r2SCAN meta-GGA gives zirconium gallium silicide (Zr6GaSi) (P-6m2) a lattice constant a of 6.118 Å, a lattice constant c of 5.002 Å, a density of 6.607 g/cm³ and a mean distance to the nearest neighbour of 2.977 Å. HSE06 hybrid DFT gives copper silver aluminum telluride (CuAgAl2Te4) (P1) a lattice constant a of 7.554 Å, a lattice constant b of 7.553 Å, a lattice constant c of 8.737 Å, a density of 5.205 g/cm³, a mean distance to the nearest neighbour of 2.600 Å and a shortest distance from Al to its first shell of neighbours of 2.519 Å. DFT (PBEsol) gives C2Si2U3 (I4/mmm) a lattice constant a of 3.607 Å, a lattice constant c of 16.52 Å, a density of 12.28 g/cm³ and a mean distance to the nearest neighbour of 2.104 Å. As measured, C2Si2U3 (I4/mmm) has a = 3.574, c = 18.882 Å (single crystal, X-ray diffraction). r²SCAN+D3(BJ) predicts that tantalum telluride (Ta5Te2) (I4/mmm) has a lattice constant a of 3.435 Å, a lattice constant c of 24.88 Å, a density of 13.12 g/cm³ and a mean distance to the nearest neighbour of 2.872 Å.